DFT results

According to HSE06 hybrid DFT, Y₄Ce₃O₁₂ in P1̄, triclinic has a computed band gap of 3.80 eV.
According to r2SCAN meta-GGA, LiYSiO4 in P21/c has a computed band gap of 5.75 eV.
At the GGA-PBE level, Os₇U₄Ge₆ in Im3̄m, cubic shows a computed band gap of 0.00 eV.
At the HSE06 hybrid DFT level, Ta₂BaO₆ in Amm2, orthorhombic shows a computed band gap of 3.85 eV. Experimentally, Ta2BaO6 (orthorhombic) has a band gap of 4.1 eV.
At the HSE06 hybrid DFT level, HfAgRbF₆ in Cmcm, orthorhombic shows a computed band gap of 5.07 eV.
According to HSE06 hybrid DFT, NaClO₄·H₂O in C2/c, monoclinic has a computed band gap of 7.67 eV.
According to r2SCAN meta-GGA, Li2HfN2 in P42/nnm has a computed band gap of 1.19 eV.
At the DD-r2SCANH with spin-orbit coupling level, CdSrSbF in P4/nmm, tetragonal shows a computed band gap of 1.41 eV.
At the GGA-PBE level, Os₂TaB in Cmcm, orthorhombic shows a computed band gap of 0.00 eV.
According to HSE06 hybrid DFT, AlZn₂LiSe₄ in I4̄2m, tetragonal has a computed band gap of 3.16 eV.
At the r2SCAN+rVV10 level, SbSBr in Pnma, orthorhombic shows a computed band gap of 1.96 eV. When it is measured, the band gap is 2.22 eV.
At the r2SCANh level, BPS3 in R3 shows a computed band gap of 3.60 eV.
According to DFT-LDA, MnSbO₄ in I4₁md, tetragonal has a computed band gap of 0.00 eV.
At the HSE06 hybrid DFT level, KRbO in P4/nmm, tetragonal shows a computed band gap of 3.38 eV.
At the HSE06 hybrid DFT level, BaLi₄As₂ in R3̄m, rhombohedral shows a computed band gap of 1.24 eV.
At the r2SCAN meta-GGA level, YB3O6 in R3 shows a computed band gap of 5.58 eV.
According to r2SCAN meta-GGA, Pb₂OF₄ in C2/c, monoclinic has a computed band gap of 1.62 eV.
At the r2SCAN meta-GGA level, Be₂CsGeAs₃ in Ama2, orthorhombic shows a computed band gap of 0.00 eV.
At the GGA-PBE level, PrZr3F15 in R3m (remark: 4f levels left out) shows a computed band gap of 5.94 eV.
At the r2SCAN meta-GGA level, Sr₂NaNI₂ in P3̄m1, trigonal shows a computed band gap of 2.27 eV.
According to HSE06 hybrid DFT, ThNa₂TeO₆ in P4₂, tetragonal has a computed band gap of 4.73 eV.
According to r2SCAN meta-GGA, Au₂ZrMg in Fm3̄m, cubic has a computed band gap of 0.00 eV.
According to r2SCAN+U, VLiRb₂Cl₆ in R3̄m, rhombohedral has a computed band gap of 1.42 eV.
According to HSE06 hybrid DFT, Na2FeSiS4 in I-4 has a computed band gap of 3.32 eV.